First-principles data

When K2MgCd3Bi4 [P-4m2] is calculated with DFT (r2SCAN), the volume is 32.5 Å³ per atom.
When Li$_{4}$La$_{3}$Ge$_{4}$ [No. 71] is calculated with r²SCAN+rVV10, the volume is 21.3 Å³ per atom. When Li4La3Ge4 (Immm) is measured, the volume is 21.33 Å³/atom (200 K, diffraction).
When Mg$_{2}$CdP$_{2}$ [No. 156] is calculated with r²SCAN+rVV10, the volume is 19.8 Å³ per atom.
When RaTiO3 [P63/mmc] is calculated with DFT (r2SCAN), the volume is 15.5 Å³ per atom.
When Mg$_{2}$NiGa [No. 216] is calculated with DFT (r2SCAN), the volume is 15.1 Å³ per atom.
We ran r²SCAN+U+rVV10 on MnFeO(PO$_{4}$) [No. 15] and found that its volume is 11.4 Å³ per atom.
When LiTl$_{2}$O$_{2}$F$_{3}$ [No. 164] is calculated with DFT (r2SCAN), the volume is 18.3 Å³ per atom.
We ran r²SCAN+rVV10 on Na3SbSe3 [P213] and found that its volume is 25.4 Å³ per atom.
When La2HfO5 [C2/c] is calculated with DFT-PBE, the volume is 15.5 Å³ per atom.
When CsAuO$_{2}$ [No. 47] is calculated with DFT (r2SCAN), the volume is 19.8 Å³ per atom.
We ran PBE0 on SrCa2WO6 [Pc] and found that its volume is 13.4 Å³ per atom.
We ran DFT-PBE on HoAl$_{4}$ [No. 74] and found that its volume is 18.9 Å³ per atom.
When VCoPt [No. 44] (nonmagnetic calculation) is calculated with DFT (r2SCAN), the volume is 12.7 Å³ per atom.
When Ba$_{3}$In$_{2}$P$_{4}$ [No. 58] is calculated with DFT (r2SCAN), the volume is 30.8 Å³ per atom.
When Lu$_{4}$Os$_{7}$Ge$_{6}$ [No. 229] is calculated with DFT (r2SCAN), the volume is 16.5 Å³ per atom.
When HfBe$_{2}$C$_{2}$ [No. 164] is calculated with hybrid DFT (HSE06), the volume is 9.1 Å³ per atom.